Calculations on LaMnPd in Pnma with PBE yield a formation energy of -0.31 eV/atom.

Calculations on Sc<sub>2</sub>C in P-3m1 ((0001) in-plane biaxial strain of -2.25%) with HSE06 yield a calculated band gap of 0.00 eV.

Calculations on PbBi<sub>2</sub>Te<sub>2</sub>Se<sub>2</sub> in P2/m ([100] axis strained uniaxially by -1.5%) with r2SCAN+rVV10 yield a volume of 31.9 Å3/atom.

Calculations on Hf<sub>2</sub>CrAg in P4/mmm with revTPSS yield a calculated band gap of 0.00 eV.

With r2SCAN+rVV10, we obtain for TaW<sub>2</sub>Mo<sub>8</sub> in C2/m an average DOS within approximately ±0.4 eV of the Fermi level of 0.495 states/eV per atom.

With PET-OMat-S (machine-learned potential), we obtain for AgNi<sub>3</sub>Sn<sub>3</sub> in Cm an incompressibility of 99 GPa.

With r²SCAN, we obtain for Zr4Ni4LiAg in P4/mbm an average DOS within approximately ±0.4 eV of the Fermi level of 0.735 states/eV per atom and an energy difference ΔE with respect to the P4/m ordered configuration of 4.578 meV atom⁻¹.

With r²SCAN, we obtain for Rb2LiCrI6 in P-3m1 (remark: doubtful) an electron band mass of 1.01 m0.

Calculations on Mg<sub>2</sub>Pb<sub>3</sub>S<sub>4</sub>Se in Imm2 with r²SCAN yield a directionally averaged hole effective mass (harmonic mean) of 1.692 m0.

Calculations on Cd<sub>3</sub>Be<sub>2</sub>S<sub>5</sub> in Imm2 with LDA yield a directionally averaged hole effective mass (harmonic mean) of 0.421 m0.

Calculations on ordered Mg<sub>0.8</sub>Zn<sub>0.2</sub>Se in R-3m with N12 yield a formation energy of -0.90 eV/atom.

Calculations on Ga<sub>5</sub>Al<sub>3</sub>P<sub>6</sub>As<sub>2</sub> in Cm with HSE06 yield a calculated band gap of 2.20 eV.

With PBEsol, we obtain for Ti<sub>2</sub>Ag<sub>2</sub>CoCuAl<sub>2</sub> in P-4m2 an incompressibility of 146 GPa.

With OFR2, we obtain for Rb2PdPtO4 in Amm2 ((100) biaxial strain, ε = +1.2%) an average DOS within approximately ±0.2 eV of the Fermi level of 0.784 states/eV per atom.

With MACE-MPA-0 (machine-learned potential), we obtain for Ba<sub>3</sub>Cu<sub>4</sub>Sb<sub>4</sub> in C2/m a volume of 27.2 Å3/atom.

With r²SCAN, we obtain for Ba<sub>2</sub>HfZrF<sub>12</sub> in C222 ((100) in-plane biaxial strain of +0.5%) a volume of 14.9 Å3/atom.

With HSE06+D3, we obtain for CH<sub>4</sub>N<sub>2</sub>O in P2<sub>1</sub>/c (remark: doubtful: two programs disagree under rVV10) an a-axis lattice constant of 3.646 angstrom.

Calculations on C<sub>10</sub>H<sub>10</sub>Cl<sub>2</sub>N<sub>2</sub>Pd in C2/m with revM06 yield a calculated band gap of 5.88 eV.

Calculations on pyrochlore Y<sub>2</sub>V<sub>2</sub>O<sub>7</sub> (under 3 GPa pressure) with r²SCAN yield a net magnetization of 0.18 μB/atom.

With r²SCAN, we obtain for KBaMo<sub>6</sub>S<sub>6</sub> in P-6 a formation energy of -1.03 eV/atom.

Calculations on HgS in R3m with HISS yield an electron band mass of 0.08 m0. In experiments on HgS (sphalerite, F-43m), the electron mass is 0.045 m_e.

With GW (G₀W₀@r2SCAN), we obtain for CS<sub>2</sub> in P4<sub>2</sub>/mnm a calculated band gap of 6.10 eV.

With revTPSS, we obtain for K2NiF4-type Ca<sub>2</sub>GeO<sub>4</sub> in I4/mmm ((001) in-plane biaxial strain of +1.5%) a directionally averaged hole effective mass (harmonic mean) of 1.249 m0, a strain energy of 2.777 meV atom⁻¹ and an average in-plane stress (tensile positive) of 3.521 GPa.

Calculations on Cs<sub>2</sub>Rb<sub>2</sub>AuBr<sub>2</sub>Cl in P2/m with PET-OMat-S (machine-learned potential) yield an incompressibility of 10 GPa.

Calculations on MnFeCo<sub>4</sub>Ga<sub>2</sub> in R3m (ordered, space group R3m, 75% unlike pairs) with PBEsol yield a net magnetization of 1.13 μB/atom.

Calculations on ordered Mg<sub>0.25</sub>Zn<sub>0.75</sub>O in Cm with PBEsol (remark: doubtful) yield a total (electronic + ionic) dielectric constant of 8.7.

With WC, we obtain for Nb<sub>2</sub>RuCo<sub>3</sub> in R-3m a reflectivity R(λ = 589 nm) of 65.51 %, an index of refraction at 589 nm of 2.943, an extinction coefficient at 589 nm of 4.312, an index of refraction at 193 nm of 0.960 and an extinction coefficient at 193 nm of 2.651.

Calculations on Mg<sub>6</sub>Te<sub>5</sub>Se in C2/m (under uniaxial strain of -3.6% in the [010] direction, other dimensions fixed) with HSE06 yield a mean distance to the closest neighbouring atom of 2.813 angstrom, a shortest center-to-vertex distance in the Mg coordination polyhedron of 2.754 angstrom and a longest center-to-vertex distance in the Mg coordination polyhedron of 3.040 angstrom.

With EAM (force field), we obtain for CoNi<sub>5</sub> in Amm2 a G<sub>H</sub> of 72.57 GPa, an E<sub>VRH</sub> of 189.6 GPa, a VRH Poisson's ratio of 0.306, a speed of sound (longitudinal, polycrystalline) of 5.412 km s⁻¹, an isotropic aggregate V<sub>S</sub> of 2.861 km s⁻¹ and a Debye temperature Θ<sub>D</sub> from the average sound velocity of 428.1 K.

Calculations on SiO<sub>2</sub> in P1 with MACE-MPA-0+D3(BJ) (machine-learned potential) yield a volume of 17.2 Å3/atom. Measurements on it find a volume of 14.74 Å³/atom (diffraction).

With r²SCAN, we obtain for LuSc5Se4P4 in P-1 an average DOS within approximately ±0.4 eV of the Fermi level of 0.409 states/eV per atom.

With r²SCAN, we obtain for CoRuSb<sub>2</sub> in P2<sub>1</sub>/m an average first-shell bond length around the Sb site of 2.703 angstrom.